DFT results

With GGA-PBEsol, we obtain for NdZn2Si2 [I4/mmm, tetragonal] (at a pressure of 2 GPa) a magnetic moment of 0.71 μB per atom.
Calculations on CuSnO2 [I4mm] with LAK (remark: doubtful) yield a largest spin moment on one atom of 0.608 μB.
Calculations on SnGeO4 [Cmmm] (+1.2% uniaxial strain along [010]) with GGA-PBEsol yield a lattice constant a of 6.466 Å, a lattice constant b of 6.639 Å, a lattice constant c of 3.042 Å, a density of 6.493 g/cm³, a mean distance to the nearest neighbour of 1.935 Å and a shortest distance from Ge to its first shell of neighbours of 1.896 Å.
Calculations on Pb3SSe2 [Immm, orthorhombic] with GGA-PBEsol yield a volume of 27.5 Å³ per atom.
With GGA-PBE, we obtain for Ga2B3N3As2 [Cm] (at 2 GPa) a longest distance from B to its first shell of neighbours of 1.678 Å and a change in volume of -1.260 %.
In experiments on Na3ScF6 (P21/c), the volume is 13.20 Å³/atom (diffraction). With PET-OMat-S (machine-learned potential), we obtain for Na3ScF6 [Fm-3m, cubic] a volume of 15.0 Å³ per atom.
With PET-OMAD-S+D3(BJ) (machine-learned potential), we obtain for HfSSe [P3m1] (+1% uniaxial strain along [11-20]) a lowest optical phonon at the zone centre (negative if imaginary) of 112.7 cm⁻¹.
With MACE-MPA-0 (machine-learned potential), we obtain for Sc2Y2AlN5 [R3m, rhombohedral] an elastic constant C44 of 118.9 GPa, a Poisson's ratio (Hill average) of 0.236, a longitudinal speed of sound in a polycrystal of 8.307 km/s, a transverse speed of sound in a polycrystal of 4.883 km/s and an elastic Debye temperature of 700.1 K.
Calculations on HfZrTi2O8 [Cm, monoclinic] (-1% [010] uniaxial strain) with GGA-PBEsol (remark: without LO-TO splitting) yield a highest zone-center phonon of 850 cm⁻¹.
Experiment gives NaV2O5 (Pmmn) at ambient pressure a volume of 12.12 Å³/atom (diffraction). With PET-OMat-S (machine-learned potential), we obtain for α′-NaV2O5 (at a pressure of 6 GPa) a volume of 11.1 Å³ per atom.
Calculations on Cs2AuBiI6 [P4/mmm] with MACE-MPA-0 (machine-learned potential) (remark: without LO-TO splitting) yield a highest zone-center phonon of 109 cm⁻¹.
Calculations on CaMgNH [I4_1md, tetragonal] with GW (G0W0@PBE) yield a calculated smallest direct gap of 2.683 eV.
With GGA-PBE, we obtain for SnSiO4 [I41md] (remark: without LO-TO splitting) a highest zone-center phonon of 826 cm⁻¹.
Calculations on ZrTa7C8 [I4/mmm, tetragonal] ((001) plane strained biaxially by -1.2%) with GGA-PBEsol yield a volume of 10.9 Å³ per atom.
Calculations on BaSrZr2O6 [P4/mmm, tetragonal] with rSCAN yield a calculated smallest direct gap of 4.034 eV.
Experiment gives SiO2 (P3221) a volume of 13.03 Å³/atom (diffraction). With PET-OMAD-S (machine-learned potential), we obtain for SiO2 [Fddd, orthorhombic] a volume of 13.9 Å³ per atom.
Calculations on CdZnTe2 [R3m, rhombohedral] ([1-100]–[0001] shear strain: +3.6%) with PET-OMat-S (machine-learned potential) yield an energy relative to the unstrained cell of 1.905 meV/atom and a shear stress of 0.519 GPa.
With PET-OMat-S (machine-learned potential), we obtain for FeNi [Pm-3m, cubic] an energy relative to the CuPt type structure of 87.57 meV/atom.
Calculations on PtPdSi2 [Pmn2_1, orthorhombic] ((001) plane strained biaxially by -1%) with GGA-PBE yield a density of states within about 0.2 eV of the Fermi level of 0.285 states/eV per atom, an energy relative to the unstrained cell of 2.203 meV/atom and a mean in-plane stress, positive in tension of -2.269 GPa.
Calculations on YPdAlO4 [I4mm, tetragonal] with MACE-MPA-0 (machine-learned potential) yield a lowest optical phonon at the zone centre (negative if imaginary) of 120.4 cm⁻¹.
With GGA-PBEsol, we obtain for RuNiCu [P3m1, trigonal] (remark: doubtful: it includes the strain energy of another functional's geometry) a formation energy of 0.19 eV per atom.
With GGA-PBEsol, we obtain for Li3AgBr4 [R-3m, rhombohedral] a formation energy of -1.34 eV per atom.
With GGA-PBEsol, we obtain for Cs2LiVO4 [Cmc2_1, orthorhombic] ((001) plane strained biaxially by -2%) an energy relative to the unstrained cell of 3.854 meV/atom and a mean in-plane stress, positive in tension of -1.536 GPa.
Calculations on MnFe2 [P-3m1, trigonal] ((0001) plane strained biaxially by -3%) with r²SCAN yield a density of states within about 0.2 eV of the Fermi level of 1.538 states/eV per atom, a mean Fermi velocity of 3.073 10⁵ m/s, an energy relative to the unstrained cell of 44.85 meV/atom and a mean in-plane stress, positive in tension of -24.88 GPa.